When WO3 in P4/nmm (+2.25% uniaxial strain along [001], other dimensions held) is calculated with PW91, the lowest optical-branch frequency at the BZ center (negative for an imaginary mode) is -131.2 cm^-1.
We ran DFT-PBE on LiNbF6 in R-3, No. 148 and found that its ρ is 2.884 g/cm^3, its avg. NN distance rNN is 1.933 Å, its a-axis length is 5.572 Å, its cell parameter along the c axis is 13.74 Å and its average distance from the Nb site to its 6 nearest neighbors is 1.916 Å. In experiments on it, a = 5.318, c = 13.586 Å (299 K, synchrotron powder XRD).
We ran EAM (force field) on CoNi3Cu8 in Pm-3m, No. 221 ((110)-plane biaxial strain: -2.4%) and found that its volume per atom is 14.1 A^3/atom.
We ran PET-MAD-S 1.6 (machine-learned potential) on In2PSb in P3m1, No. 156 (pressure: 3 GPa) and found that its volume per atom is 28.6 A^3/atom.